Compound  Space group  Case  Method  Remark  ω_max(Γ) [cm^-1]  measured
MgMoN2  P63/mmc  -1% uniaxial strain along [0001]  r2SCAN meta-GGA  without LO-TO splitting  802  -
MgO2  Pa-3  -3% uniaxial strain along [001]  AM05  without LO-TO splitting  921  -
Ag3AuCa  I4mm, no. 107  -  PET-OMat-S (machine-learned potential)  without LO-TO splitting  161  -
Zn4RhSc  F-43m, no. 216  -  r2SCAN meta-GGA  without LO-TO splitting  342  -
AgCu3  Cmmm, no. 65  -  PET-OMat-S (machine-learned potential)  without LO-TO splitting  237  -
InV2  I4/mmm, no. 139  -  GGA-PBEsol  without LO-TO splitting  298  -
TlKS3  Cmc21, no. 36  +2.25% shear deformation between [001] and [010]  GGA-PBEsol  without LO-TO splitting  442  -
AgVO3  Cm  -  GGA-PBEsol  without LO-TO splitting  938  AgVO3 (C2/c): highest zone-centre phonon = 930 cm⁻¹ (powder, ATR-FTIR)
TiCsKRbOF5  Imm2, no. 44  -  r2SCAN meta-GGA  without LO-TO splitting  855  -
ZnPtMg2Sr  I4mm, no. 107  -  PET-OMat-S (machine-learned potential)  without LO-TO splitting  260  -
NbTiSe4  P2/m, no. 10  under biaxial strain of -1% in the (001) plane  r2SCAN+D3(BJ)  without LO-TO splitting  320  -
ZrS2Br2  C2/m  +1% biaxial strain in the (001) plane  r2SCAN+D3(BJ)  without LO-TO splitting  556  -
Mg2Sc2S2Se3  P-3m1  on the lattice of Mg2Ga2S2Se3  r2SCAN+D3(BJ)  without LO-TO splitting  503  -
CaCu5-type Pt5Sr  -  under biaxial strain of -2.4% in the (10-10) plane  GGA-PBEsol  without LO-TO splitting  231  -
Ag2HgGeSe4  I-42m  -  PET-OMAD-S (machine-learned potential)  without LO-TO splitting  256  -
Al2NP  R3m, no. 160  under 10 GPa pressure  r2SCAN meta-GGA  without LO-TO splitting  710  -
NbTaTi2C4  P4mm, no. 99  -  GGA-PBEsol  without LO-TO splitting  668  -
Sc2B2O4SeS  Cm  -  GGA-PBEsol  without LO-TO splitting  1489  -
Cu2GeSe2Te  Imm2  -  r2SCAN meta-GGA  without LO-TO splitting  263  -
Y4FeRuNi2  I4/mmm  -2.25% biaxial strain in the (110) plane, other dimensions held  GGA-PBEsol  without LO-TO splitting  232  -
Pt3Ag2Cu  P-3m1  +2% uniaxial strain along [11-20]  r2SCAN meta-GGA  without LO-TO splitting  237  -
Bi2S3  R-3c  +1.6% uniaxial strain along [0001], other dimensions held  r2SCAN meta-GGA  without LO-TO splitting  282  -
In3Se2SF3  R32, no. 155  -  PET-MAD-S 1.6+D3(BJ) (machine-learned potential)  without LO-TO splitting  388  -
Pd2Ti  I4/mmm, no. 139  -  AM05  without LO-TO splitting  213  -